When Ga6N5P in R3 is calculated with DD-r2SCANH, the computed largest E$_{g}$ near the Fermi energy is 2.615 eV and the computed electronic gap between occupied and empty levels is 2.615 eV. When TaCoAl2 in P4/mmm is calculated with GGA-PBEsol, the elastic-constant Debye temperature T$_{D}$ is 462.6 K. When EuGe2-type BaSi$_{2}$(10$\bar{1}$1) (11.6 Å thick layer) is calculated with PET-MAD-S 1.6 (machine-learned potential), the surface energy per unit area is 0.49 J m⁻². When the (001) surface of TiAl2 in I41/amd (6.0 Å film) is calculated with MACE-MPA-0 (machine-learned potential), the surface energy per unit area is 1.67 J m⁻². We ran HSE06 on monoclinic Cd$_{2}$Rb$_{2}$SSe$_{2}$ in C2/m and found that its computed VBM–CBM gap is 2.22 eV. We ran PBEsol+DMFT on hexagonal Fe$_{3}$V$_{2}$Si(10$\bar{1}$0) in P6$_{3}$/mmc (4.0 Å thick layer) and found that its computed VBM–CBM gap is 0.00 eV. When the point defect $\mathrm{Ag_{In}}$ (5-fold site) in tetragonal In$_{3}$MgSr in I$\bar{4}$m2 (1-in-15 replacement) is calculated with GGA-PBEsol, the substitution energy is -0.05 eV. We ran r2SCAN+SOC on the point defect $\mathrm{W_{Nb}}$ (site 1 of 2) in orthorhombic VNb$_{2}$ZrN$_{4}$ in Pmm2 (1-in-8 replacement) and found that its substitution energy is 1.83 eV. We ran r²SCAN on a neutral Pd-on-Ta antisite in Ta2Pd9Te in P4/mmm (24-atom cell) and found that its average outward displacement of the defect's nearest neighbors is 0.026 Å and its maximum atomic displacement in the host lattice is 0.334 Å. When a neutral Ar interstitial in Ga2GeBi in I-42d (32-atom cell, from the pure elements) is calculated with HSE06 (remark: doubtful: it includes the strain energy of another functional's geometry), the formation enthalpy is 1.93 eV. When the point defect $\mathrm{S_{Te}}$ (3-fold site) in rhombohedral Sb$_{4}$Te$_{3}$ in R$\bar{3}$m (1-in-12 replacement) is calculated with GGA-PBEsol, the substitution energy is -0.01 eV. When orthorhombic In$_{2}$NiLu in Cmcm is calculated with MACE-MPA-0 (machine-learned potential), the isotropic shear modulus μ (Hill approximation) is 30.37 GPa, the Young's modulus (Voigt–Reuss–Hill average) is 80.59 GPa, the highest Γ-point phonon frequency of the simulation cell is 177.9 1/cm, the ν (Hill average) is 0.327, the polycrystalline longitudinal elastic wave velocity v$_{l}$ is 3.515 km/s and the isotropic aggregate V$_{S}$ is 1.782 km/s. When the point defect $\mathrm{Sb_{S}}$ (site 2 of 3) in hexagonal CrY$_{3}$BeS$_{7}$ in P6$_{3}$ (1-in-14 replacement) is calculated with PBEsol+DMFT (remark: not the ground state), the largest paramagnetic-state d-shell local moment at long times is 3.145 Bohr magnetons and the largest equal-time local magnetic moment of any d shell is 3.388 Bohr magnetons. When the point defect $\mathrm{Pb_{In}}$ in tetragonal InZn$_{2}$Au$_{2}$ in I4/mmm (1-in-5 replacement) is calculated with GGA-PBEsol, the substitution energy is 0.02 eV. We ran LDA on orthorhombic CdInBr$_{3}$(001) in Pnma (15.1 Å thick layer) (remark: doubtful: it includes the strain energy of another functional's geometry) and found that its surface energy per unit area is 0.14 J m⁻². We ran r²SCAN on Rb2TaCl6 in Fm-3m and found that its lattice constant a is 10.04 Å, its mass density is 3.708 g/cc, its mean nearest-neighbour (NN) spacing is 2.661 Å and its minimum interatomic distance is 2.407 Å. Measurements on it find a = 10.08 Å (single crystal, 296 K, single-crystal X-ray diffraction).